Crystal, Space group, Case, Theory, Remark, Formation energy [eV per atom], observed
β-Si3N4, P63/m, started as P63/m, PW91, doubtful: it includes the strain energy of another functional's geometry, -1.05, "formation enthalpy = -828 kJ/mol (powder, 298.15 K, fluorine combustion calorimetry)"
F3FeLi, P213, -, DFT (PBEsol), -, -2.25, -
KCaHfNbO6, F-43m, -, MACE-MPA-0 (machine-learned potential), -, -3.02, -
HgI4Li2, I-4, -, DFT (PBEsol), -, -1.00, -
CHf3N3Ti, I4mm, -, MACE-MPA-0 (machine-learned potential), -, -1.65, -
Sc4SeS5, -, sheet, DFT (PBE), -, -1.73, -
Hf2O6PbSr, I-42m, -, vdW-DF2, doubtful: it includes the strain energy of another functional's geometry, -3.30, -
Al3Cu2Ni, Fmm2, -, DFT (PBEsol), -, -0.16, -
NbS5Ta, Amm2, -, SevenNet-0 (machine-learned potential), doubtful: it relaxed to a cell whose proportions differ from the given one's by over 8%, -0.69, -
η-AuSn4, Ccce, -, LAK, doubtful: it includes the strain energy of another functional's geometry, 0.22, AuSn4 (phase not stated): formation enthalpy = -9.25 kcal/mol (298.15 K)
CuNaSe, P4/nmm, -, DFT (PBE), -, -0.60, -
CFe2Te, Pmc21, -, PET-OMat-S (machine-learned potential), -, 0.44, -
DyCo3O6, Cmmm, -, PBE+U, -, -1.89, -
BiSbTe3, Cm, "ordering with Cm symmetry, 41% of pairs unlike", PBE+D3(BJ), -, -0.18, -
As2OSr4, I4/mmm, -, DFT (PBE), doubtful: it includes the strain energy of another functional's geometry, -1.59, -
Pb4Se5Zn, I4/mmm, -, PET-OMat-S (machine-learned potential), -, -0.49, -
CoCu2Al3, P4/mmm, -, DFT (PBE), doubtful: it includes the strain energy of another functional's geometry, -0.32, -
RhRu9, P-6m2, -, PET-OMat-S (machine-learned potential), -, 0.00, -
PdRu3, Pm-3m, -, PBE+D3(BJ), -, 0.23, -
CdTe2Zn, P3m1, -, PET-OMat-S+D3(BJ) (machine-learned potential), -, -0.35, -
HfSi6TaTi, P2, -, SCAN, doubtful: it includes the strain energy of another functional's geometry, -0.46, -
O9Pb3Sn2Zr, P-3m1, -, SevenNet-0 (machine-learned potential), -, -1.76, -
IPW, P-6m2, -, rev-vdW-DF2, -, 0.24, -
CaO9Sr2Ti3, P4/mmm, -, DFT (PBEsol), -, -3.23, -